Simulation summary

[DFT-LDA] titanium platinum silicide (TiPtSi) (F-43m): formation energy = -0.98 eV/atom
[r2SCAN meta-GGA] lithium yttrium sulfide (LiYS2) (I4_1/amd), -1.6% biaxial strain parallel to (001): ε(0) = 25.6
[SevenNet-0 (machine-learned potential)] barium tin fluoride (BaSnF6) (R-3m), uniaxial strain ε = +2% along [11-20]: energy difference ΔE with respect to the unstrained lattice = 0.934 meV atom⁻¹, uniaxial stress σ (positive in tension) = 0.916 GPa
[PET-MAD-S 1.6 (machine-learned potential)] cesium rubidium sulfide (CsRbS) (F-43m): Hill shear modulus = 6.14 GPa, Young's modulus (Voigt–Reuss–Hill average) = 16.36 GPa, C11 = 28.84 GPa, C12 = 9.90 GPa, C44 = 4.56 GPa, Voigt-Reuss-Hill Poisson ratio ν_VRH = 0.332
[DFT-LDA] copper chromium sulfide (Cu2CrS4) (P-42m), -1% biaxial strain parallel to (001): energy difference ΔE with respect to the unstrained lattice = 1.976 meV atom⁻¹, mean biaxial stress (tension positive) = -1.518 GPa
[rSCAN] SrPbSe2 (P4/mmm): volume per atom = 30.2 Å³ per atom
[r2SCAN meta-GGA] CaTi2Ir2 (I4/mmm): volume per atom = 19.4 Å³ per atom
[HSE06 hybrid DFT] CaSrNI (R3m): calculated minimum direct band gap = 3.177 eV
[r2SCAN meta-GGA] ordered In0.5Al0.5N (I-42d), uniaxial strain ε = -1.5% along [001]: avg. transverse strain εT = 0.554 %
[PET-OMat-S (machine-learned potential)] ZnMg4Se2Te3 (R3m): C44 = 11.70 GPa, Voigt-Reuss-Hill Poisson ratio ν_VRH = 0.337, longitudinal wave velocity of the polycrystalline aggregate = 3.843 km/s, polycrystalline shear wave velocity = 1.907 km/s, Debye temperature from elastic constants = 203.6 K
[PET-OMAD-S+D3(BJ) (machine-learned potential)] Al7As2Sb5 (R3m): formation energy = -0.10 eV/atom
[DFT (PBEsol)] NaSbO2 (C2/c) (remark: without LO-TO splitting): ω_max(Γ) = 573 cm⁻¹
[MACE-MPA-0 (machine-learned potential)] Ca2LaTaO6 (C2/m): formation energy = -3.26 eV/atom
[r2SCAN meta-GGA] erbium manganese silicide (ErMn2Si2) (I4/mmm): net magnetic moment μ = 1.45 Bohr magnetons per atom
[vdW-DF] SnHf2S4Se2 (P-3m1), under +1.8% shear between [0001] and [1-100]: energy difference ΔE with respect to the unstrained lattice = 0.126 meV atom⁻¹, stress in shear = 0.070 GPa
[PET-MAD-S 1.6 (machine-learned potential)] ordered Sn0.5Ge0.5 (Pmma): volume per atom = 29.1 Å³ per atom
[r2SCAN+D3(BJ)+SOC] ScSF (Pnma): volume per atom = 16.0 Å³ per atom
[PET-OMat-S (machine-learned potential)] copper cobalt chromium oxide (Cu2CoCrO4) (C2/m), +2.4% biaxial strain parallel to (001): maximum phonon frequency at Γ (simulation cell) = 701.8 cm⁻¹, energy difference ΔE with respect to the unstrained lattice = 8.557 meV atom⁻¹, mean biaxial stress (tension positive) = 4.951 GPa
[DFT (PBEsol)] ZrMoW2N2 (Amm2): calculated band-gap energy = 0.00 eV
[SevenNet-l3i5 (machine-learned potential)] ordered Zr0.5Ti0.5Si (Pmn2_1): bulk modulus K = 143 GPa
[r2SCANh] Ga2MgS3Se (P1): calculated minimum direct band gap = 3.701 eV
[r2SCAN meta-GGA] L21 AlCo2Ta, -0.75% biaxial strain parallel to (001) (remark: without LO-TO splitting): ω_max(Γ) = 333 cm⁻¹
[PET-OMAD-S (machine-learned potential)] tetragonal zircon VBiO4: mean κ_lat (T = 300 K) = 2.186 W/(m·K), basal-plane (⊥ c) lattice thermal conductivity at T = 300 K = 1.650 W/(m·K), c-axis phonon thermal conductivity κph at T = 300 K = 3.258 W/(m·K), mean κ_lat of the monoisotopic crystal at T = 300 K = 2.187 W/(m·K); vs lab value: VBiO4 (C2/c): thermal conductivity = 1.74 W/(m K) (polycrystal, 96% dense, 295 K, laser flash diffusivity with DSC heat capacity)
[HSE06+D3(BJ)] Sb2SnSe5 (P1), -2.4% biaxial strain in the (001) plane: calculated band-gap energy = 2.04 eV
[r2SCAN meta-GGA] sodium calcium phosphide (NaCaP) (P4/nmm): calculated minimum direct band gap = 1.804 eV
[DFT-LDA] Mg2Sc2Ni intermetallic (I4/mmm), +2% biaxial strain parallel to (001): calculated band-gap energy = 0.00 eV
[DFT (PBEsol)] Ni3Ga2Al intermetallic (P4/mmm): out-of-plane (c-axis) ρλ product = 8.190 10⁻¹⁶ Ω m²
[r2SCAN meta-GGA] chalcopyrite InCuSe2, at a pressure of 1 GPa (remark: without LO-TO splitting): ω_max(Γ) = 216 cm⁻¹; vs lab value: InCuSe2 (I-42d) at ambient pressure: highest zone-centre phonon = 212 cm⁻¹ (unpolarised far-infrared reflectivity)
[r2SCAN+SOC] rubidium cadmium thallium chloride (RbCdTlCl6) (P312) (remark: doubtful): directionally averaged hole effective mass (harmonic mean) = 3.969 mₑ
[BLYP+D3(BJ)] MgSiO3 (R3c), at a pressure of 6 GPa: calculated minimum direct band gap = 6.178 eV; vs lab value: MgSiO3 (enstatite, Pbca) at ambient pressure: band gap = 8.8 eV (300 K, normal-incidence specular reflectance)
[DFT (PBEsol)] cadmium tin zinc telluride (CdSnZn2Te4) (C2/m): volume per atom = 25.5 Å³ per atom
[r2SCAN+D3(BJ)] H2As2ZrO6 (P-3m1), constrained to the H2P2ZrO6 lattice: min. optical phonon freq. at Γ (imag. as negative) = -147.7 cm⁻¹